r²SCAN predicts that SrSbBiO₆ (space group P312) (-1.5% uniaxial strain along [11-20]) has an energy difference ΔE with respect to the unstrained lattice of 1.471 meV per atom and a uniaxial normal stress (compression negative) of -2.021 GPa.
r²SCAN gives Sr₃Ca₃Co₂CuAl₃ (space group Cm) a density of 2.948 g/cm³, an average nearest-neighbour interatomic distance of 2.763 angstrom, a length of lattice vector a of 7.279 angstrom, a lattice constant b of 12.61 angstrom, a lattice parameter c of 8.283 angstrom and an interaxial angle β in the conventional cell of 107.0 degrees.
r²SCAN gives Ba₂SrNa (space group P4mm) (on the lattice of Ba2SrCa) a ρ_0λ within the basal plane of 24.30 10⁻¹⁶ Ω m² and a ρλ along the c-axis of 38.58 10⁻¹⁶ Ω m².
HSE06 gives zircon-type ScVO4 (space group I41/amd) a theoretical E_g of 4.17 eV. Measurements on it find an optical gap of 3.49 eV (77 K, lowest band of the luminescence excitation spectrum).
optB88-vdW predicts that SrAg2InGe (space group Imm2) has a theoretical E_g of 0.00 eV.
r²SCAN gives Na₂PbCdCl₆ (space group R3) (+0.5% uniaxial strain along [1-100]) a lowest zone-center optical phonon frequency (negative if imaginary) of 60.57 cm⁻¹, a mean electronic dielectric constant ε_∞ of 3.201 and a long-wavelength index of refraction (isotropic average) of 1.789.
r²SCAN predicts that IrCu2Al3 (space group P-3m1) has a resistivity ρ at 300 K of 10.9 μΩ-cm.
PBEsol gives Cs₂PbZn₂Se₄ (space group C2/m) an average volume per atom of 29.7 Å^3/atom.
PBEsol predicts that BaGa₂H₂ (space group P3̄m1) has a length of lattice vector a of 4.483 angstrom, a lattice parameter c of 4.779 angstrom and a density of 5.566 g/cm³. When it is measured, a = 4.529, c = 4.899 Å (diffraction).
WC predicts that Ga3AlSb2As2 (space group Fmm2) has a formation energy from the elements of -0.21 eV/atom.
r²SCAN gives In2Ti2O7 (space group C2/m) (-3% biaxial strain in the (001) plane, other dimensions held) (remark: without LO-TO splitting) a highest-frequency Γ mode without LO–TO splitting of 945 cm⁻¹.
r²SCAN predicts that AgCuGa2Te3S (space group Cm) (-1.5% biaxial strain in the (001) plane) has a lowest zone-center optical phonon frequency (negative if imaginary) of 40.30 cm⁻¹.
PBEsol predicts that Ag3BiTe4 (space group I-42m) (remark: without LO-TO splitting) has a highest-frequency Γ mode without LO–TO splitting of 148 cm⁻¹.
OFR2 predicts that LuRu₂B₂ (space group I4/mmm) has a formation energy from the elements of -0.48 eV/atom.
PBEsol gives K₂HSI (space group P2₁/m) a bulk modulus of 13 GPa.
PET-MAD-S 1.6 (machine-learned potential) gives In4B2As3Sb3 (space group P3m1) a G_VRH of 18.48 GPa, a Young's modulus (Voigt–Reuss–Hill average) of 49.67 GPa, an elastic stiffness c11 of 63.06 GPa, an elastic stiffness c12 of 39.80 GPa, an elastic stiffness c13 of 41.21 GPa and an elastic stiffness c33 of 131.6 GPa.